Computed values

PdLa4O7 (space group C2/m), +1% strain applied along the [001] axis by PBEsol → atomic volume 15.2 Å³/atom; vs observed: unstrained PdLa4O7 (C2/m): volume 15.51 Å³/atom (diffraction)
WCl3Br (space group C2/m), external pressure of 0.5 GPa by r²SCAN+D3(BJ) → atomic volume 23.8 Å³/atom
C12Cl8N4O2 (space group C2/m) by rVV10 → atomic volume 15.5 Å³/atom
Hg2Zn3S4Te (space group Imm2), under biaxial strain of +1.6% in the (001) plane by PET-MAD-S 1.6 (machine-learned potential) → atomic volume 23.9 Å³/atom
C6H6N2O2S (space group P-1) by rVV10 → atomic volume 10.3 Å³/atom; vs observed: volume 10.93 Å³/atom (293 K, diffraction)
Zr2N2Te (space group P-3m1), +1.5% strain applied along the [11-20] axis by PBEsol → atomic volume 16.5 Å³/atom
TlOsBr6 (space group R-3m) by SevenNet-0 (machine-learned potential) (remark: doubtful: it relaxed to a cell whose proportions differ from the given one's by over 8%) → atomic volume 35.3 Å³/atom
Cd3MgSeTe3 (space group Amm2) by PET-MAD-S 1.6 (machine-learned potential) → atomic volume 33.2 Å³/atom
C24H15F6O8PSe8 (space group P-1) by r²SCAN+D3(BJ) → atomic volume 11.9 Å³/atom
TiF3 (space group Pm-3m) by PBEsol → atomic volume 14.9 Å³/atom; vs observed: TiF3 (R-3c): volume 14.53 Å³/atom (diffraction)
Zr3Pb2O8 (space group C2/m) by PBEsol → atomic volume 15.6 Å³/atom
CrTa2 (space group I4/mmm), +0.5% strain applied along the [110] axis by HSEsol+SOC → atomic volume 15.5 Å³/atom
NaBaTiBiO6 (space group F-43m), +1% biaxial strain in the (001) plane by LDA → atomic volume 13.1 Å³/atom
InCdPS (space group R3m) by HSE06 → atomic volume 25.6 Å³/atom
Sb2Se2Te (space group R-3m), +1% uniaxial strain along [11-20] by HSE06+D3 → atomic volume 28.8 Å³/atom; vs observed: unstrained Sb2Se2Te (R3m): volume 28.79 Å³/atom (diffraction)
Cu2NbVO6 (space group R3), -3% uniaxial strain along [0001] by SevenNet-l3i5+D3(BJ) (machine-learned potential) → atomic volume 10.5 Å³/atom
orthorhombic UB2C by PBEsol → atomic volume 10.5 Å³/atom
Cs2NaInBr6 (space group Fm-3m) by PET-MAD-S 1.6+D3(BJ) (machine-learned potential) → atomic volume 33.7 Å³/atom
Sc6AsP2Sb3 (space group C2/m) by SevenNet-l3i5 (machine-learned potential) → atomic volume 22.3 Å³/atom
Al2AuSrGe (space group I4mm) by PBEsol → atomic volume 20.5 Å³/atom
CoRu3WTi3 (space group P4mm) by PBEsol → atomic volume 13.9 Å³/atom
SnGePb10 (space group P3m1) by MS0 → atomic volume 38.8 Å³/atom
In3BN2P2 (space group P3m1), external pressure of 3 GPa by PET-OMAD-S (machine-learned potential) → atomic volume 16.3 Å³/atom
Hf3S2Te4 (space group P3m1) by r²SCAN+D3(BJ) → atomic volume 27.8 Å³/atom
C36H30N4 (space group P-1) by PET-MAD-S 1.6+D3(BJ) (machine-learned potential) (remark: doubtful: the cell isn't fully relaxed) → atomic volume 9.9 Å³/atom; vs observed: volume 10.29 Å³/atom (296 K, diffraction)
Li2RbBrCl2 (space group Immm) by LDA → atomic volume 22.4 Å³/atom
CuAg (space group P4/mmm) by PBEsol → atomic volume 14.0 Å³/atom
PbSnTe2 (space group P4/mmm) by MS-PBEl → atomic volume 33.2 Å³/atom
Ni4ReY (space group F-43m) by r2SCAN → atomic volume 13.5 Å³/atom
Pb4Ge3Sn (space group Cmm2) by PBEsol → atomic volume 32.8 Å³/atom
GaNiMo6 (space group Pm-3) by BEEF-vdW → atomic volume 15.0 Å³/atom
Bi2Sc2Rb2S (space group I4/mmm) by rVV10 → atomic volume 33.3 Å³/atom